DFT results

When Au2 Cu1 Sn3 (P63/mmc, hexagonal) is calculated with r²SCAN, the E_f is -0.11 eV per atom. When InSbTe4 (Cmmm) is calculated with GGA-PBE, the N(E) within ~0.2 eV of EF is 1.107 states/eV per atom. When Ag1 Bi2 In1 (Immm, orthorhombic) is calculated with SCAN (remark: doubtful: it includes the strain energy of another functional's geometry), the E_f is 0.16 eV per atom. We ran r²SCAN on Bi2 Fe1 O6 Ru1 (C2/m, monoclinic) and found that its E_f is -1.14 eV per atom. We ran r²SCAN on Co3 Ni3 Pt1 W1 (P-4m2, tetragonal) (uniaxial strain ∥ [110]: -1%) and found that its N(E) within ~0.2 eV of EF is 0.802 states/eV per atom, its spin polarization P close to the Fermi level is -29.26 %, its maximum atom-resolved spin moment is 1.656 Bohr magnetons, its strain energy per atom is 1.066 meV/atom and its uniaxial stress (tension positive) is -2.576 GPa. When Ga1 Mn6 Sn1 (P-6m2, hexagonal) (uniaxial strain ∥ [0001]: -1.6%) is calculated with MACE-MPA-0 (machine-learned potential), the strain energy per atom is 1.523 meV/atom and the uniaxial stress (tension positive) is -2.084 GPa. When Mn2 Pb1 Sb1 (P-6m2, hexagonal) ((0001) in-plane biaxial strain of +2%) is calculated with GGA-PBE, the out-of-plane strain normal to (0001) is -1.416 %. When delafossite copper(I) aluminate (R-3m, rhombohedral) (biaxially strained by +1.6% in the (0001) plane, cell otherwise fixed) is calculated with WC, the strain energy per atom is 5.713 meV/atom and the average in-plane stress (tensile positive) is 5.639 GPa. When Pd2HgMgO4 (C2/m) is calculated with LDA, the N(E) within ~0.2 eV of EF is 0.586 states/eV per atom. We ran GGA-PBE on Fe3 Ga1 O6 (R3, rhombohedral) ((0001) in-plane biaxial strain of -0.5%) and found that its net magnetic moment μ is 0.50 μ_B/atom. We ran HSE on manganous pyrophosphate (P21/c, monoclinic) ((001) in-plane biaxial strain of +1.6%) (remark: not the ground state) and found that its calculated band gap Eg is 4.58 eV. When Nb2 O10 P1 Sb1 (Pm, monoclinic) is calculated with GGA-PBE, the calculated smallest direct gap is 1.351 eV. In the lab, KIO3 (P1) shows an optical gap of 4.02 eV (single crystal, 298 K, optical absorption edge). We ran GGA-PBE on rhombohedral potassium iodate (R3m, rhombohedral) (initial space group R3) and found that its calculated band gap Eg is 2.39 eV. We ran PET-OMat-S (machine-learned potential) on C5 Ti4 W1 (R-3m, rhombohedral) and found that its E_f is -0.72 eV per atom. In experiments on Ti (P63/mmc), the volume is 17.66 Å³/atom (diffraction). We ran LDA on titanium (Fm-3m, cubic) and found that its cell volume per atom is 16.0 Å3/atom. When ordered Ge0.5Si0.5N (R3m, rhombohedral) ((0001) in-plane biaxial strain of -2%) is calculated with PBE+D3(BJ), the out-of-plane strain normal to (0001) is -0.035 %. We ran SevenNet-l3i5 (machine-learned potential) on Ag1 La1 O3 (R-3c, rhombohedral) (R-3c starting geometry) and found that its E_f is -1.67 eV per atom. We ran r²SCAN+rVV10 on Cs1 F4 Li1 Zn1 (P4/mmm, tetragonal) and found that its hole conductivity effective mass (directional harmonic mean) is 1.647 m0. We ran PET-OMat-S (machine-learned potential) on Hf2 N5 Nb1 Zr2 (Cm, monoclinic) and found that its lowest ω_opt(Γ) (< 0 if imaginary) is 90.97 1/cm. When C4 Hf4 Pt1 Sn1 (P3m1, trigonal) (at the lattice parameters of PtTa4C4Sn) is calculated with r²SCAN, the mean distance to the closest neighbouring atom is 2.140 Å and the avg. 1NN shell distance (Hf site) is 2.163 Å. In experiments on Si3N4 (phase not stated), the density is 3.18 g/cm³ (whiskers). We ran GGA-PBEsol on willemite-II Si3N4 (I-43d) and found that its density ρ is 3.461 g/cc, its mean distance to the closest neighbouring atom is 1.748 Å, its a is 6.457 Å and its shortest distance between silicon and a neighbouring atom is 1.748 Å. We ran PBE+D3 on Al2TeSe (R3m) and found that its me* is 0.37 m0. We ran GGA-PBEsol on ordered YTa0.5Nb0.5O4 (C2, monoclinic) (uniaxial strain ∥ [001]: +0.75%) and found that its a is 6.983 Å, its length of lattice vector b is 10.88 Å, its unit-cell parameter c is 5.084 Å, its density ρ is 6.623 g/cc, its mean distance to the closest neighbouring atom is 1.957 Å and its shortest O–X distance (X in the first shell) is 1.851 Å. When ordered GeS0.125Se0.875 (Cm, monoclinic) (uniaxial strain ∥ [010]: -2.25%) is calculated with LDA, the me* is 0.23 m0. We ran GFN1-xTB (tight binding) on ordered Ge0.9Si0.1 (R3m, rhombohedral) ((10-10) in-plane biaxial strain of -1.5%) and found that its strain energy per atom is 4.525 meV/atom and its average in-plane stress (tensile positive) is -2.030 GPa. When ordered Ga0.5Al0.5Sb (P3m1, trigonal) (uniaxial strain ∥ [11-20]: -0.75%) is calculated with GGA-PBEsol, the a is 4.328 Å, the unit-cell parameter c is 21.43 Å, the density ρ is 4.902 g/cc, the mean distance to the closest neighbouring atom is 2.649 Å, the shortest Al–X distance (X in the first shell) is 2.652 Å and the maximum first-shell bond length around aluminum is 2.680 Å. When Ag1 F5 Li4 (C2/m, monoclinic) ((001) in-plane biaxial strain of -1.5%) is calculated with GGA-PBE, the cell volume per atom is 10.4 Å3/atom. When Ag3 Sb1 (Pmm2, orthorhombic) (+2% uniaxial deformation along [001], cell otherwise fixed) is calculated with LDA, the N(E) within ~0.2 eV of EF is 0.299 states/eV per atom and the ⟨vF⟩ is 9.046 10⁵ m/s. We ran LDA on As1 In3 P2 (I-4m2, tetragonal) ((100) in-plane biaxial strain of -0.8%) (remark: doubtful: the gap is so narrow that the bands may be crossed or inverted) and found that its calculated smallest direct gap is 0.069 eV. We ran GGA-PBEsol on ordered Ge0.625Si0.375 (P3m1, trigonal) (uniaxial strain ∥ [1-100]: +0.8%) and found that its calculated smallest direct gap is 0.194 eV. We ran PBE0 on wurtzite Si0.5Ge0.5 ((0001) in-plane biaxial strain of +3%) and found that its calculated smallest direct gap is 1.247 eV. We ran GGA-PBE on a sheet of WSe2 (+3% biaxial strain in its plane) and found that its lowest ω_opt(Γ) (< 0 if imaginary) is 163.5 1/cm.